| formula | space group | case | observed | functional | remark | result |
|---|---|---|---|---|---|---|
| ScZrFe₂GeSi | Pmma, no. 51 | - | - | r2SCAN | - | total magnetic moment per atom 0.82 μB per atom |
| RbBS2 | R-3c | - | - | r2SCAN | - | incompressibility 16 GPa |
| LuTe₃ (lutetium tritelluride) | Cm, no. 8 | - | - | a learned potential, on a structure that the potential relaxed and DFT didn't | - | equilibrium volume V_0 from ML force field relaxation only (no DFT relaxation) 32.77 A^3/atom; energy of formation ΔE_f from a machine-learned interatomic potential at the geometry optimized with that potential rather than DFT -0.851 eV atom⁻¹; ML-potential decomposition energy (negative if stable, structure relaxed by the potential and not by DFT) 138 meV atom⁻¹ |
| Sc₅Se₆S₂ | P4₃32, no. 212 | - | - | r²SCAN+rVV10 | - | density 4.10 g/cm³; energy relative to the most stable decomposition products 81 meV atom⁻¹; cohesive energy E_c 5.22 eV atom⁻¹; N(E_F) 0.33 per eV per atom |
| CsRbSrSnO₄ | I4̄, no. 82 | - | - | HSE06 | - | calculated electronic band gap 4.19 eV |
| TiSb₂ (titanium diantimonide) | C2/m, no. 12 | - | TiSb2 (CuAl2-type, I4/mcm): bulk modulus = 91 GPa (resonant ultrasound spectroscopy) | r²SCAN+rVV10 | - | incompressibility 80 GPa |
| Pd₈Sn₁₆H | Immm, no. 71 | - | - | r2SCAN | - | ΔH_f -0.27 eV atom⁻¹ |
| KGd(CO₃)₂ | C2/c, no. 15 | (1 0 0) slab | - | r2SCAN | perhaps lowered by a distortion | surface energy 0.30 J m⁻² |
| MoO3 | Pnma | - | MoO3 (α, orthorhombic, Pnma): optical gap = 3.1 eV (powder, 298 K, approximate, UV-Vis diffuse reflectance) | r²SCAN+U | - | calculated electronic band gap 2.21 eV |
| U₃Ir₃Sb₄ | I4̄3d, no. 220 | - | - | r2SCAN | the magnetic order is undecided | total magnetic moment per atom 0.24 μB per atom |
| Ti₃Te₂O₁₂ | R3̄, no. 148 | (112̄3) slab | - | r2SCAN | - | surface energy 0.94 J m⁻² |
| BiMgTeI₃ | P3m1, no. 156 | - | - | r²SCAN+rVV10 | - | density 5.60 g/cm³; energy relative to the most stable decomposition products 11 meV atom⁻¹; cohesive energy E_c 2.68 eV atom⁻¹ |
| Dy5Lu3Ir2In2 | F-43m | - | - | r2SCAN | - | incompressibility 73 GPa |
| fergusonite LaNbO4 | C2/c | (010) surface, against: InP | - | HSE06, as a correction to r²SCAN | - | HSE06 depth of the valence band maximum below the vacuum level 7.88 eV; E_vac − E_C (HSE06) 2.54 eV |
| Ag₅Al₆O₁₂ | P6̄2m, no. 189 | - | - | r2SCAN | - | elastic shear modulus 53 GPa; tensile modulus 144 GPa |
| NbCu₂Au₁₅In₂ | C2/m, no. 12 | - | - | HSE06 | - | total magnetic moment per atom 0.02 μB per atom |
| Ca₂HfTiO₆ | P2₁/c, no. 14 | - | - | PBE0 | - | total magnetic moment per atom 0.00 μB per atom |
| Sm₂BeGa₂O₇ | P4̄2₁m, no. 113 | (2 1 1) slab | - | r2SCAN | - | surface energy 1.30 J m⁻² |
| KLiDy2Mo4O16 | C2/c | - | - | r²SCAN+rVV10 | - | V/N 12.8 A^3/atom |
| V3N2 | R-3c | - | - | r2SCAN | - | total magnetic moment per atom 0.00 μB per atom |
| Hf₉Hg₅C₈ | C2/m, no. 12 | - | - | r2SCAN | - | density 12.88 g/cm³; energy relative to the most stable decomposition products 14 meV atom⁻¹; cohesive energy E_c 6.29 eV atom⁻¹; N(E_F) 0.28 per eV per atom |
| Be₉C₃N₂ | Pnnm, no. 58 | - | - | r2SCAN | - | V/N 6.8 A^3/atom |
| BaCa(O₂)₂ | P4/mbm, no. 127 | - | - | r2SCAN | - | ΔH_f -2.04 eV atom⁻¹ |
| Li₅Zn₂N₃ | R3̄m, no. 166 | - | - | r²SCANh | - | ΔH_f -0.43 eV atom⁻¹ |
| Co7AuAs16O48 | C2/m | - | - | HSE06 | - | ΔH_f -1.26 eV atom⁻¹ |
| NiCu4Zn4 | I4/mmm | - | - | r2SCAN | - | density 8.72 g/cm³; energy relative to the most stable decomposition products 30 meV atom⁻¹; cohesive energy E_c 3.01 eV atom⁻¹; N(E_F) 0.34 per eV per atom |
| CsPt₅IrTe₂S₁₀ | P2/m, no. 10 | - | - | r²SCAN+rVV10 | - | density 5.74 g/cm³; energy relative to the most stable decomposition products 48 meV atom⁻¹; cohesive energy E_c 4.42 eV atom⁻¹ |
| Ti2GaC MAX phase | P63/mmc | interstitial H | - | r2SCAN | in a cell of 24 atoms | E_b of one added H atom 0.05 eV; relaxation volume of one H interstitial 1.9 Å^3 |
| VCr₂C₂H | P3̄m1, no. 164 | - | - | r2SCAN | - | density 5.84 g/cm³; energy relative to the most stable decomposition products 29 meV atom⁻¹; cohesive energy E_c 5.10 eV atom⁻¹; N(E_F) 0.41 per eV per atom |
| SnTe2 | Pa-3 | - | - | r2SCAN | - | elastic shear modulus 4 GPa; tensile modulus 12 GPa |
| Ag₃V₄O₁₂ | C2/m, no. 12 | - | - | r2SCAN | the magnetic order is undecided | total magnetic moment per atom 0.00 μB per atom |
| Sr₂AgAlAs₂Se | P2/m, no. 10 | - | - | HSE06 | - | V/N 25.5 A^3/atom |